DFT results

* Hf2MoPd (P4/mmm), (110) surface, 7.0 Å film: vdW-DF-cx WF 3.95 eV
* Al2GaN3 (I-4m2): LDA computed minimum direct band gap 3.365 eV [observed: Al2GaN3 (alloy, P63mc): band gap 4.87 eV (film, optical transmittance and reflectance)]
* CuH3NCl (I213), sulfur substitutional on chlorine (SCl), substituted fraction x = 1/8: r²SCAN+D3(BJ)-ATM total spin moment per cell 1 Bohr magnetons, largest atomic spin magnetic moment 0.198 Bohr magnetons
* pyrite-type PbO2, (110) face, 7.6 Å thick film: HSE12s computed bandgap 1.02 eV [observed: bulk PbO2 (β, P42/mnm): optical gap 1.7 eV]
* Zn2Hg2S3Se (Cm), bismuth substitutional on selenium (BiSe), substituted fraction x = 1/4: r²SCAN+rVV10 (remark: doubtful: it includes the strain energy of another functional's geometry) substitution energy E_sub 2.62 eV
* TiPd2 (I4/mmm), Hf substituting for Ti, 1 in 9: r²SCAN electronic DOS in a window of about ±0.4 eV centered on the Fermi energy 0.593 states/eV per atom
* CdCu2SiS3Se (Cm), (010) face, 15.5 Å thick film: HISS computed minimum direct band gap 2.902 eV
* CrMgRbCsH6 (P3m1): LAK magnetization M 0.20 μ_B/atom
* AcBr2I (Cmcm), (001) surface, 9.5 Å film: r²SCAN+SOC (remark: doubtful: it includes the strain energy of another functional's geometry) E_surf 0.16 J/m2
* Mo2TaSe6 (Cm): rVV10 E_f -0.64 eV atom⁻¹
* Ti2LaKO6 (P4/mmm), neutral missing titanium atom (VTi), 40-atom supercell, referenced to the pure elements: PBEsol energy of formation 14.79 eV
* Al2Ga3N2SbP2 (Cm): r²SCAN P–neighbour distance averaged over the 4 closest atoms 2.350 Å, Sb–neighbour distance averaged over the 4 closest atoms 2.608 Å
* CdSe (C2): HSE06 (remark: doubtful) V/N 25.7 A^3/atom [observed: CdSe (P63mc): volume 28.05 Å³/atom (diffraction)]
* Al8Rh2Fe, thin (001)-oriented layer, ~11 Å thick, indexed on the ordered crystal's axes: HSE06 (remark: not the ground state; doubtful) WF 4.59 eV
* MnPt2Al4 (R-3m), neutral Al interstitial, 28-atom cell: MS-PBEl electronic DOS in a window of about ±0.4 eV centered on the Fermi energy 0.444 states/eV per atom, spin polarization ratio near the Fermi energy -22.69 %, total spin moment per cell 10.9 Bohr magnetons, largest atomic spin magnetic moment 3.462 Bohr magnetons
* Al3Ga3ScN7 (Cm): r²SCAN length of lattice vector a 10.54 Å, cell parameter along the b axis 3.174 Å, lattice parameter c 9.549 Å
* WTa2ZrC4 (I-4m2), (100) face, 4.5 Å thick film: PBEsol (remark: doubtful) electronic DOS in a window of about ±0.2 eV centered on the Fermi energy 0.327 states/eV per atom
* Pd3Sn (I4/mmm): OFR2 electronic DOS in a window of about ±0.4 eV centered on the Fermi energy 0.401 states/eV per atom
* W4Ir3RhNi16 (P-43m): r²SCAN ρ 13.99 g/cc, mean nearest-neighbor separation 2.441 Å, length of lattice vector a 6.538 Å, Rh–neighbour distance averaged over the 16 closest atoms 2.742 Å, Ir–neighbour distance averaged over the 16 closest atoms 2.740 Å
* Sr2AcYO4I2 (Amm2): PBEsol E_f -2.91 eV atom⁻¹
* In5CuAg8 (P3m1), platinum substitutional on silver (PtAg) (site 2 of 8), with 12.5% platinum: PBEsol electronic DOS in a window of about ±0.4 eV centered on the Fermi energy 0.342 states/eV per atom
* rutile HfO2, (001) face, 9.6 Å thick film: HSE06@PBE EA 1.69 eV [observed: HfO2 (phase not stated): electron affinity 2.7 eV]
* TiMo7 (P4/mmm), neutral Ti vacancy, 32-atom cell, Mo-rich: HSE06 (remark: doubtful: it includes the strain energy of another functional's geometry) energy of formation 4.20 eV
* CaCsSbBr6 (P312), (11-20) face, 7.3 Å thick film: HSE06 E_surf 0.12 J/m2